Simulation summary

We ran DFT-PBEsol on HfNbVMoO6 (R3) (remark: doubtful) and found that its volume is 11.2 Å³/atom. We ran DFT-PBEsol on ordered Mg0.2Hg0.4Zn0.4Se (I-4m2) and found that its volume is 25.6 Å³/atom. When BaPbZr2O6 (R3) is calculated with DFT-PBEsol, the volume is 15.6 Å³/atom. We ran hybrid DFT (HSE06) on K2NiO2 (I4/mmm) and found that its volume is 20.2 Å³/atom. As measured, it has a volume of 20.06 Å³/atom (diffraction). When K4LiCuAsSb (Cm) is calculated with hybrid DFT (HSE06), the volume is 31.8 Å³/atom. We ran DFT-PBEsol on ScRh4In3 (C2/m) and found that its volume is 16.1 Å³/atom. When Y3PS2 (P-3m1) is calculated with SevenNet-l3i5 (machine-learned potential), the volume is 21.8 Å³/atom. When beta-osmium tetraphosphide (P-1) is calculated with PET-OMAD-S (machine-learned potential), the volume is 15.4 Å³/atom. We ran MACE-MPA-0 (machine-learned potential) on orthorhombic antiperovskite Ba3GeO and found that its volume is 32.0 Å³/atom. We ran PET-MAD-S 1.6 (machine-learned potential) on Ru2Al3 (I4/mmm) and found that its volume is 13.6 Å³/atom. When strontium zincate (R-3m) is calculated with vdW-DF-cx, the volume is 18.6 Å³/atom. As measured, SrZnO2 (Pnma) has a volume of 13.90 Å³/atom (diffraction). When Sc3Ir2Cu (P2/m) is calculated with DFT (r2SCAN), the volume is 16.8 Å³/atom. We ran DFT (r2SCAN) on PtPd8Sn2 (Immm) and found that its volume is 16.4 Å³/atom. When PbSn4SeTe4 (I4/mmm) is calculated with DFT (r2SCAN), the volume is 31.8 Å³/atom. When VSCl (C2/m) is calculated with rVV10, the volume is 18.9 Å³/atom. We ran PET-OMat-S (machine-learned potential) on lead ferrotantalate (I4/m) (remark: not the ground state) and found that its volume is 13.0 Å³/atom.